First-principles data

* ordered PbS0.5Se0.5, atomically thin sheet, biaxial in-plane strain ε = -1.5%: PBE0@PBE (remark: doubtful) E_vac − E_VBM 4.69 eV
* ZnSe (space group No. 225): revPBE bulk elastic modulus 66 GPa; vs observed: ZnSe (F-43m): bulk modulus = 62.4 GPa
* ordered W0.5Mo0.5O3 (space group No. 7): PBE computed energy gap 1.48 eV
* ordered PdSe0.5Te0.5 (space group No. 187), +2% (0001) biaxial strain, out-of-plane dimension fixed: PBE lowest optical-branch frequency at the BZ center (negative for an imaginary mode) 59.44 cm⁻¹
* PdPt (space group No. 227): PBEsol (remark: doubtful) N(E) within ~0.4 eV of E_F 1.536 states/eV per atom
* CuPt-ordered GaP0.5As0.5, at a pressure of 1 GPa: HSE06@PBE computed E_g (direct) 1.587 eV; vs observed: GaP0.5As0.5 (alloy, F-43m): smallest direct gap = 2.04 eV (polycrystal, 1e+17 carriers per cm³, 300 K, electroreflectance)
* YReOs2Si2 (space group No. 65): LDA N(E) within ~0.2 eV of E_F 0.723 states/eV per atom
* TiTaO4 (space group I-4m2): revPBE net magnetic moment μ 0.13 μB/atom
* ordered PbZnS1.5Se0.5 (space group No. 156): GLLB-SC harmonic average of the effective mass of holes over crystal directions 0.750 m₀
* NaBiO3 (space group No. 161): MACE-MPA-0+D3(BJ) (machine-learned potential) heat of formation -1.35 eV atom⁻¹
* Li4Mn3NiO8 (space group No. 12): PBE+U mean atomic volume 9.2 Å³ per atom
* ReSSe, sheet: WC N(E) within ~0.2 eV of E_F 0.761 states/eV per atom
* TaNbSe5 (space group No. 6): PBEsol mean atomic volume 28.0 Å³ per atom
* ordered Hf0.2Zr0.4Ti0.4N (space group No. 139): revPBE N(E) within ~0.2 eV of E_F 0.408 states/eV per atom
* In2Ga3AlSb6 (space group No. 156): r2SCAN elastic stiffness coefficient c44 23.04 GPa, Voigt-Reuss-Hill Poisson ratio ν_VRH 0.259, Vickers hardness predicted by an empirical model 4.228 GPa, longitudinal sound speed in the polycrystalline material 4.018 km s⁻¹, isotropic aggregate V_S 2.291 km s⁻¹, Debye temperature (elastic) 241.2 K
* PbSi4C5 (space group No. 160), -0.5% [0001] uniaxial strain: PBE mean atomic volume 11.9 Å³ per atom
* Mo2STe3 (space group P-3m1), -2.25% biaxial strain in the (0001) plane, other dimensions held: rev-vdW-DF2 ⟨d_NN⟩ 2.618 Å, shortest Mo–neighbor distance in the first coordination shell 2.438 Å, longest Mo bond length in the first coordination shell 2.719 Å
* TiTaNb5Ru7 (space group No. 38), +2% [100] uniaxial strain: r2SCAN N(E) within ~0.4 eV of E_F 0.815 states/eV per atom
* ordered Nb0.5Ta0.5MoS4 (space group No. 187), at a pressure of 4 GPa: LDA (remark: doubtful) N(E) within ~0.4 eV of E_F 0.344 states/eV per atom
* Pb7CaZr8O24 (space group No. 221): PBEsol computed energy gap 2.43 eV
* Pd3Bi2AlCl2 (space group No. 119), at a pressure of 0.5 GPa: rev-vdW-DF2 N(E) within ~0.2 eV of E_F 0.315 states/eV per atom
* SnSeO4 (space group No. 62): MACE-MPA-0 (machine-learned potential) bulk elastic modulus 20 GPa
* InCo3BiS2 (space group No. 166), under biaxial strain of +3% in the (0001) plane: PBEsol mean atomic volume 16.3 Å³ per atom
* PbSi5N8 (space group No. 6): PBE effective mass of electrons 0.57 m₀
* Lu2GaScO6 (space group No. 187), +3% shear deformation between [11-20] and [1-100]: LDA effective mass of electrons 0.85 m₀
* GaAs, under biaxial strain of -1% in the (110) plane: PBE mean atomic volume 23.6 Å³ per atom; vs observed: unstrained GaAs (F-43m): volume = 22.59 Å³/atom (diffraction)
* CoPd (space group No. 187), lattice parameters set to CoAg values: PBE ⟨d_NN⟩ 2.719 Å, mean bond length between the Pd site and its 12 nearest neighbours 2.748 Å
* half-Heusler MgAuSn (space group No. 216): PBE N(E) within ~0.2 eV of E_F 0.350 states/eV per atom, average Fermi velocity 9.782 10⁵ m/s, isotropic shear modulus μ (Hill approximation) 27.07 GPa, isotropic Young's modulus in the Voigt–Reuss–Hill (VRH) scheme 71.64 GPa, elastic stiffness coefficient c11 96.56 GPa, elastic stiffness coefficient c12 53.00 GPa
* Hf3Co3Ge2Si (space group No. 189), lattice parameters set to Ti3Co3Ge2Si values: PBE density of states at the Fermi level 0.770 states/eV per atom
* TiNbN2 (space group No. 123): PBEsol (remark: doubtful) average Fermi velocity 7.714 10⁵ m/s
* InAlO3, sheet: LAK (remark: doubtful) E_vac − E_VBM 8.13 eV
* ordered NbAs0.25P0.75 (space group No. 5): BLYP N(E) within ~0.2 eV of E_F 0.191 states/eV per atom